Simulation summary

lithium metaborate (LiBO2) [Pna2_1, No. 33] / r²SCAN / bulk modulus: 169 GPa
B6 Sb1 [R-3m, No. 166] / r²SCAN / bulk modulus: 167 GPa
Al1 Fe4 Ge1 Si3 [P4mm, No. 99] / r²SCAN / bulk modulus: 218 GPa
Ba1 O8 P2 Si1 [C2/m, No. 12] / r²SCAN+rVV10 / bulk modulus: 92 GPa
Cs1 Cu1 Hf1 S3 [P2_1/m, No. 11] / r²SCAN / bulk modulus: 41 GPa
Fe6 O12 Se1 [R-3, No. 148] / r²SCAN / bulk modulus: 201 GPa
Mn4 O10 V1 [P4_2/mnm, No. 136] / r²SCAN+U / bulk modulus: 244 GPa
C8 Mn1 Ti7 [Fm-3m, No. 225] / r²SCAN / bulk modulus: 259 GPa
Al1 Fe4 Ge1 O8 [R3, No. 146] / r²SCAN / bulk modulus: 200 GPa
InAlBi2 [P2/m] / r²SCAN+rVV10 / bulk modulus: 30 GPa
ordered Sn0.125Ge0.875P2 [Pm, No. 6] / r²SCAN / bulk modulus: 19 GPa
RbSbO3 [P-31c] / r²SCAN / bulk modulus: 68 GPa
Mn2 Mo1 Si1 [Fm-3m, No. 225] / PBEsol / bulk modulus: 285 GPa
Bi1 Ir2 O6 Pd1 [Cmmm, No. 65] / r²SCAN / bulk modulus: 222 GPa
alumina (Al2O3) [Cmc2_1, No. 36] / r²SCAN / bulk modulus: 93 GPa [experiment: Al2O3 (phase not stated): bulk modulus = 263 GPa]
LaMgGaTe4 [I-4] / r²SCAN+rVV10 / bulk modulus: 37 GPa
C2 Ga2 Mn3 Mo1 [P3m1, No. 156] / r²SCAN / bulk modulus: 158 GPa
Cu3 Sn1 [Cmcm, No. 63] / r²SCAN / bulk modulus: 125 GPa [experiment: bulk modulus = 113.8 GPa (by the pulse-echo method)]
Fe1 In2 Mn1 O6 [P31m, No. 157] / r²SCAN+U / bulk modulus: 176 GPa
LaAl2 [Imma] / r²SCAN / bulk modulus: 64 GPa [experiment: LaAl2 (Fd-3m): bulk modulus = 69 GPa]
LiMgCr6GaC3 [P3m1] / r²SCAN / bulk modulus: 67 GPa
MgCu3ZnSi [R3m] / r²SCAN / bulk modulus: 122 GPa
Ba2 Cr3 Hg6 O24 Os4 Sc1 [R-3, No. 148] / r²SCAN+rVV10 / bulk modulus: 196 GPa
O5 Sc2 Tc1 [C2/c, No. 15] / r²SCAN / bulk modulus: 193 GPa
silicon nitride (Si3N4) [Imma, No. 74] / r²SCAN / bulk modulus: 313 GPa [experiment: Si3N4 (β, P63/m): bulk modulus = 234 GPa]
Mn2 O8 Zr3 [P4_332, No. 212] / r²SCAN+U / bulk modulus: 92 GPa
Ge1 Te1 Th2 [R-3m, No. 166] / r²SCAN+rVV10 / bulk modulus: 84 GPa
cubic zirconia [Fm-3m, No. 225] / r²SCAN / bulk modulus: 257 GPa [experiment: ZrO2 (cubic, Fm-3m): bulk modulus = 239 GPa (film, nanostructure, nanocrystalline, 5-10 nm grains, stabilizer-free, derived from indentation, nanoindentation)]
Ba1 F5 Ru1 [P2_12_12_1, No. 19] / r²SCAN / bulk modulus: 57 GPa
Al1 Co5 Si2 [Immm, No. 71] / r²SCAN / bulk modulus: 215 GPa
Cl6 Hg1 Re1 [P3_112, No. 151] / r²SCAN+rVV10 / bulk modulus: 16 GPa
Nd1 Ni1 O2 [P4/mmm, No. 123] / PBEsol / bulk modulus: 172 GPa